DFT-HSE06 run on diamond cubic Si finished: G (polycrystalline average) = 68.6 GPa, polycrystalline Young's modulus E = 167 GPa, ν_iso = 0.216, C11 = 169 GPa, C12 = 62.4 GPa, C13 = 62.4 GPa; vs lab value: shear modulus 66.2 GPa, Young's modulus 170 GPa (single crystal, bulk value), Poisson's ratio 0.28 (diamond cubic, 300 K, (100) orientation), C11 165.7 GPa (cubic, single crystal), C12 64 GPa (single crystal, 300 K), C13 67.4 GPa (single crystal, sample axes, axes 1 and 2 not cube axes, laser ultrasonics group velocity)
B3LYP run on galena (PbS) (remark: negative for an imaginary frequency, so the structure is unstable in this method) finished: TO phonon frequency at Γ = -55.3 cm-1; vs lab value: zone-centre TO phonon 8.1 meV (rock salt, 4 K)
HSE06, corrected for spin-orbit coupling run on AlB2-type UB2 finished: enthalpy of formation = -0.73 eV per atom; vs lab value: formation enthalpy -161.6 kJ/mol (298 K)
DFT (LDA) run on orthorhombic MoBr3 (Pmmn, no. 59) finished: unit-cell edge length a = 5.540 Å, unit cell dimension b = 11.293 Å, c-axis lattice parameter = 6.569 Å; vs lab value: a = 6.06, b = 11.423, c = 6.595 Å (diffraction, on the paper's own axes)
HSEsol run on tetragonal ThOSe (P4/nmm, no. 129) finished: unit-cell edge length a = 3.992 Å, c-axis lattice parameter = 6.978 Å; vs lab value: a = 4.04, c = 7.02 Å (PbFCl type)
optB86b-vdW run on c-Zr3N4 (I-43d, no. 220) finished: computed E_gap = 0.76 eV; vs lab value: band gap 1.6 eV (cubic Th3P4 type, direct; spectroscopy combined with theory, soft X-ray spectroscopy)
RPBE run on LiGaO2 (Pna21) finished: clamped-ion dielectric permittivity ε(∞) = 3.29; vs lab value: electronic permittivity 3.05 (along a)
r²SCAN0 run on C40 CrSi2 (P6222, no. 180) finished: unit-cell edge length a = 4.324 Å, c-axis lattice parameter = 6.251 Å; vs lab value: a = 4.42, c = 6.35 Å (C40)
r²SCAN, harmonic run on hexagonal Be (P63/mmc, no. 194) (remark: the same as without the splitting, since it has no polar mode) finished: highest Γ-point phonon frequency including LO-TO splitting = 709 cm-1
vdW-DF3-opt2 run on MnAl2O4 spinel (Fd-3m) finished: G (polycrystalline average) = 76.3 GPa, polycrystalline Young's modulus E = 202 GPa, ν_iso = 0.322, C11 = 265 GPa, C12 = 150 GPa, C13 = 150 GPa; vs lab value: shear modulus 88.7 GPa (single crystal, Brillouin scattering), C11 271.3 GPa (single crystal, Brillouin scattering), C12 164.8 GPa (single crystal, Brillouin scattering)
PBE0 run on c-BP (remark: without LO-TO splitting) finished: highest-frequency Γ mode without LO–TO splitting = 846 cm-1; vs lab value: highest zone-centre phonon 794 cm⁻¹ (zinc blende, 300 K, Raman scattering)
DFT-r2SCAN run on tetragonal Na2ZnGe2Se6 (I4/mcm, no. 140) finished: unit-cell edge length a = 7.866 Å, c-axis lattice parameter = 18.854 Å; vs lab value: a = 7.757, c = 18.734 Å (293 K, diffraction)
DFT-PBE run on β-BeI2 (remark: it relaxed far from the starting structure) finished: unit-cell edge length a = 13.233 Å; vs lab value: a = 12.19, c = 21.325 Å (diffraction)
DFT-r2SCAN run on orthorhombic SrMgSnSe4 (Fdd2, no. 43) finished: computed E_gap = 2.41 eV; vs lab value: SrMgSnSe4 (orthorhombic): band gap 1.8 eV
OFR2 run on rock salt PbSe (Fm-3m, no. 225) finished: computed E_g^dir = 0.41 eV; vs lab value: smallest direct gap 0.29 eV (rocksalt, 300 K)
rVV10 run on GdC2 (I4/mmm) finished: volume = 14.8 A^3/atom
r²SCAN+D3 run on BaSO4 (Pnma) finished: total (electronic + ionic) dielectric constant = 10.3; vs lab value: static permittivity 12.25 (principal axis II)
HSE06 with spin-orbit coupling run on monoclinic BaAl4Se7 (Pc, no. 7), r2SCAN+rVV10 optimized structure finished: computed E_g^dir = 3.32 eV
BEEF-vdW run on scheelite-type BaMoO4 finished: enthalpy of formation = -2.64 eV per atom; vs lab value: formation enthalpy -1516.3 kJ/mol, or -2.6192 eV/atom (tetragonal, 298 K)
optB86b-vdW run on orthorhombic La2ZrS5 (Pnma, no. 62) finished: unit-cell edge length a = 11.399 Å, unit cell dimension b = 8.231 Å, c-axis lattice parameter = 7.367 Å; vs lab value: a = 11.478, b = 8.201, c = 7.38 Å (100 K, diffraction, on the paper's own axes)
DFT-HSE06 run on Li(H2SeO3)(HSeO3) (Pc) finished: computed E_gap = 6.01 eV; vs lab value: optical gap 4.9 eV (single crystal, 298 K, approximate value, optical absorption edge)
r²SCAN+rVV10 run on Rh2VSn (I4/mmm) finished: enthalpy of formation = -0.51 eV per atom
PBEsol-1/2 run on chalcopyrite MgSiP2 (I-42d, no. 122), geometry optimized with r2SCAN finished: computed E_g^dir = 2.73 eV; vs lab value: band gap 2.03 eV (chalcopyrite)
optB86b-vdW run on FeSi-type RuGe finished: unit-cell edge length a = 4.862 Å; vs lab value: a = 4.846 Å (FeSi type, x-ray diffraction)
DFT-HSE06 run on monoclinic Rb3Ta2AsS11 (Cc, no. 9) finished: volume = 28.1 A^3/atom; vs lab value: volume 25.67 Å³/atom (100 K, diffraction)
r²SCANh run on orthorhombic SmBiW2O9 (Pnma, no. 62), geometry optimized with r2SCAN (remark: 4f levels left out) finished: computed E_g^dir = 4.41 eV
PBE+U run on monoclinic Ba2ZnV2O8 (P21/c, no. 14) finished: enthalpy of formation = -2.75 eV per atom
DFT-r2SCAN run on orthorhombic InVO4 (Cmcm, no. 63) finished: bulk modulus B = 88 GPa; vs lab value: bulk modulus 69 GPa (powder, synchrotron X-ray diffraction in a diamond-anvil cell)
r²SCAN+D3 run on LaAgSb2 (P4/nmm) finished: unit-cell edge length a = 4.379 Å, c-axis lattice parameter = 10.965 Å; vs lab value: a = 4.394, c = 10.868 Å (tetragonal layered, single crystal, 240 K, single-crystal X-ray diffraction)
r²SCAN-L run on stannite Cu2ZnGeSe4 finished: volume = 22.1 A^3/atom; vs lab value: volume 21.73 Å³/atom (diffraction)
vdW-DF2 run on monoclinic OsO4 (C2/c, no. 15) finished: computed E_g^dir = 3.14 eV
DFT-r2SCAN run on monoclinic KEuPSe4 (P21/m, no. 11) finished: cohesive energy E_coh = 3.53 eV per atom